compound	space group	theory	V/N [A^3/atom]	experiment
monoclinic TiSn3S4Te3Se	Cm	LDA	25.9	-
SnPbTe2	P4/mmm	PBEsol	32.2	-
Mg2ZnSTe2	P3m1	PBE	29.2	-
monoclinic LaLuS3	P21/m	PBE	24.7	-
baddeleyite-type HfO2	-	SevenNet-0+D3(BJ) (machine-learned potential)	11.4	volume 11.53 Å³/atom (diffraction)
tetragonal YBiSbO4Br	I4/mmm	r2SCAN	16.8	-
rhombohedral MgZnGe2O6	R3	rigid-ion Morse (force field)	9.8	-
MgCdI4	P21/m	PET-MAD-S 1.6+D3(BJ) (machine-learned potential)	40.2	-
CsCd4As3	R-3m	PET-OMAD-S (machine-learned potential)	27.4	CsCd4As3 (P4/mmm): volume 27.29 Å³/atom (200 K, diffraction)
cubic NiAg	Pm-3m	MACE-MPA-0 (machine-learned potential)	14.5	-
ZnInAlS4	R3m	PET-MAD-S 1.6 (machine-learned potential)	20.4	-
monoclinic BaSr3Si4N8	Cm	PBEsol	14.0	-
huanzalaite (MgWO4)	-	PBE	11.3	volume 10.98 Å³/atom (diffraction)
monoclinic Bi3SbS3Te3	Cm	PET-OMat-S (machine-learned potential)	33.9	-
tetragonal FePt3Ni2	P4/mmm	MACE-MPA-0 (machine-learned potential)	13.7	-
monoclinic NbMoW2Te8	Pm	PBE+D3(BJ)	24.5	-